corundum-type Ti2O3 (R-3c) (-1% biaxial strain in the (10-10) plane) was studied in PBE, where its mean atomic volume equals 10.4 Å³/atom. As measured, unstrained Ti2O3 (R-3c) has a volume of 10.53 Å³/atom (diffraction).
Within r²SCAN, Ti2WHfSi4 (Pm) (+3% biaxial strain in the (010) plane, other dimensions held) is found to have an average nearest-neighbor distance of 2.529 Å, a smallest first-neighbour distance of tungsten of 2.605 Å and a maximum first-shell bond length around tungsten of 2.782 Å.
ZnCdTe2 (P3m1) was studied in Stillinger-Weber (force field), where its mean atomic volume equals 31.0 Å³/atom.
Within r2SCAN0, FeAsCl (Pmn21) is found to have a calculated minimum vertical band gap of 2.610 eV.